Compound	Symmetry	System	experiment	Theory	Remark	Result
tetragonal LaPdGa5	P4/mmm, No. 123	-	-	HSE06	-	density of states within about 0.4 eV of the Fermi level 0.352 states/eV per atom
orthorhombic CrCoB	Fmmm, No. 69	-	-	r2SCAN	-	density of states within about 0.4 eV of the Fermi level 0.704 states/eV per atom; spin polarisation near the Fermi level -22.24 %; largest spin moment on one atom 1.381 μB
tetragonal Pt5ZnAs	P4/mmm, No. 123	Al atom occupying an As lattice site, 1 of 4 replaced	-	PBEsol	-	density of states within about 0.4 eV of the Fermi level 0.574 states/eV per atom
tetragonal LaNiGe3	I4mm, No. 107	-	-	r2SCAN	-	density of states within about 0.4 eV of the Fermi level 0.250 states/eV per atom
tetragonal MnCuO2	I4122, No. 98	-	MnCuO2 (triclinic, magnetically ordered, P-1): ordered moment = 3.05 μB (powder, for Mn, earlier neutron diffraction)	LDA+U	-	density of states within about 0.4 eV of the Fermi level 0.262 states/eV per atom; spin polarisation near the Fermi level 64.54 %; largest spin moment on one atom 3.858 μB
Pt4SSe7	P3m1	Br substituting for Se (site 1 of 7), 1 in 21	-	rVV10	-	density of states within about 0.4 eV of the Fermi level 0.317 states/eV per atom
monoclinic Mn2FeGaC	P2/m, No. 10	Ge atom occupying a C lattice site, 1 of 6 replaced	-	N12	doubtful: the result may owe much to the strain of another method's geometry	density of states within about 0.4 eV of the Fermi level 0.926 states/eV per atom; spin polarisation near the Fermi level -28.02 %; net spin moment of the cell 35.79 μB; largest spin moment on one atom 2.881 μB
cubic Sr3AlO	Pm-3m, No. 221	neutral O monovacancy, 40-atom host supercell	-	r2SCAN	-	density of states within about 0.4 eV of the Fermi level 0.685 states/eV per atom